DFT results

WC predicts that alpha-titanous chloride has a net magnetic moment of 0.25 μB/atom.
DFT (PBEsol) gives face-centered cubic nickel a net magnetic moment of 0.64 μB/atom. Experimentally, Ni (Fm-3m) has a saturation moment per atom of 0.6 μB (bulk value).
DFT (PBE) gives a (100) slab of MnSTe (space group Pca2_1) (5.9 Å film) a net magnetic moment of 1.03 μB/atom.
DFT (PBE) predicts that a (10-10) slab of NiAs-type chromium monoantimonide (7.0 Å film) has a net magnetic moment of 1.51 μB/atom.
DFT (PBE) predicts that a (100) slab of FeYAsS (space group P4/nmm) (4.4 Å film) has a net magnetic moment of 0.50 μB/atom.
r2SCAN meta-GGA predicts that a (0001) slab of magnesium copper oxide (MgCuO3) (space group R-3) (9.1 Å film) has a net magnetic moment of 0.20 μB/atom.
DFT (PBEsol) gives a (100) slab of FePdNi2 intermetallic (space group I4/mmm) (7.3 Å film) a net magnetic moment of 1.18 μB/atom.
WC gives Ru2FeSn intermetallic (space group Fm-3m) a net magnetic moment of 1.02 μB/atom. Experimentally, Ru2FeSn (Fm-3m) has a saturation moment per atom of 0.825 μB (Heusler, 77 K, in a field of 7 kOe).
DFT (PBE) predicts that a (110)-cut slab of CoGa intermetallic (about 12 Å thick, with Hf for the outermost Ga) has a net magnetic moment of 0.01 μB/atom.
r2SCAN meta-GGA predicts that CrGe2Se3 (space group Immm) has a net magnetic moment of 0.67 μB/atom.
DFT (PBEsol) gives a (010) slab of lithium vanadium molybdenum oxide (Li2VMoO4) (space group C2/m) (4.1 Å film) a net magnetic moment of 0.08 μB/atom.
PW91+U gives half-Heusler GdPtBi a net magnetic moment of 2.34 μB/atom. When it is measured, the saturation moment per atom is 2.167 μB (single crystal, in a saturating field, 1.4 K, high-field magnetisation).
WC predicts that a (100) slab of titanium niobium oxide (TiNbO4) (space group I-4m2) (5.9 Å film) has a net magnetic moment of 0.05 μB/atom.
DFT (PBEsol) gives zinc nickel oxide (ZnNi3O4) (space group Pm-3m) (remark: not the ground state) a net magnetic moment of 0.42 μB/atom.
DFT (PBEsol) gives the (10-10) surface of CoCu (space group P63/mmc) (6.5 Å film) a net magnetic moment of 0.84 μB/atom.
r2SCAN meta-GGA gives Li4MnFe3As4O16 (space group Pm) (remark: not the ground state) a net magnetic moment of 0.61 μB/atom.
HSE06 hybrid DFT predicts that nickel tungsten oxide (space group P2/c) has a net magnetic moment of 0.33 μB/atom.
DFT (PBEsol) gives a (001) slab of Mn2Fe3 intermetallic (space group C2/m) (13.3 Å film) a net magnetic moment of 1.88 μB/atom.
DFT (PBE) predicts that a (110) slab of L10 NiFe (8.7 Å film) has a net magnetic moment of 1.72 μB/atom.
DFT-LDA predicts that a (001) slab of ruthenium cobalt silicide (RuCoSi2) (space group P2_1) (13.7 Å film) has a net magnetic moment of 0.04 μB/atom.
PBE+U gives Li2CuMoWO8 (space group P1) a net magnetic moment of 0.08 μB/atom.
DFT (PBEsol) gives a (11-20) slab of NiPt intermetallic (space group R-3m) (9.3 Å film) a net magnetic moment of 0.55 μB/atom.
DFT (PBE) gives a (001) slab of B20 manganese silicide (8.9 Å film) a net magnetic moment of 0.76 μB/atom.
DFT (PBEsol) predicts that a (010) slab of iron nickel boride (FeNiB2) (space group Pmc2_1) (7.8 Å film) has a net magnetic moment of 0.28 μB/atom.